## InGa₂Al (R3̄m, rhombohedral)
GGA-PBEsol results
remark: without LO-TO splitting
highest optical phonon frequency at Γ: 244 1/cm

## InAl₃Sb₄ (Pmm2, orthorhombic), -1.6% strain applied along the [100] axis
GGA-PBEsol results
remark: without LO-TO splitting
highest optical phonon frequency at Γ: 329 1/cm

## PtS (P4₂/mmc, tetragonal), sheared by +1.5% between the [110] and [001] axes
BEEF-vdW results
remark: without LO-TO splitting
highest optical phonon frequency at Γ: 438 1/cm

## GaAl₃P₃Sb (Cm, monoclinic), under 2 GPa
r²SCAN results
remark: without LO-TO splitting
highest optical phonon frequency at Γ: 438 1/cm

## beta1-Cu₃Al (Fm3̄m, cubic)
AM05 results
remark: without LO-TO splitting
highest optical phonon frequency at Γ: 302 1/cm

## zincblende InP (F4̄3m, cubic), biaxial ε_∥ = -1%, (110) plane
GFN1-xTB (tight binding) results
remark: without LO-TO splitting
highest optical phonon frequency at Γ: 341 1/cm
experimental value: unstrained InP (zinc blende (B3), F-43m): highest zone-centre phonon = 306.9 cm⁻¹ (confocal micro-Raman)

## Cd₂HfSnO₆ (R3, rhombohedral), biaxial ε_∥ = -1.5%, (0001) plane
GGA-PBEsol results
remark: without LO-TO splitting
highest optical phonon frequency at Γ: 742 1/cm

## Cs₃KRb₂Au₃Br₃ (Cm, monoclinic)
r²SCAN results
remark: without LO-TO splitting
highest optical phonon frequency at Γ: 102 1/cm

## MnC₄ (Pnnm, orthorhombic), same cell size and shape as MnB₄
SevenNet-0 (machine-learned potential) results
remark: without LO-TO splitting
highest optical phonon frequency at Γ: 1246 1/cm

## Li2LaGaO4 (I-42m), on the lattice of Li2LaAlO4
GAM results
remark: without LO-TO splitting
highest optical phonon frequency at Γ: 595 1/cm

## Ta₂W₃Ru₄ (P3̄m1, trigonal)
GGA-PBEsol results
remark: without LO-TO splitting
highest optical phonon frequency at Γ: 193 1/cm

## Ga₂NP (R3m, rhombohedral)
PET-OMat-S (machine-learned potential) results
remark: without LO-TO splitting
highest optical phonon frequency at Γ: 595 1/cm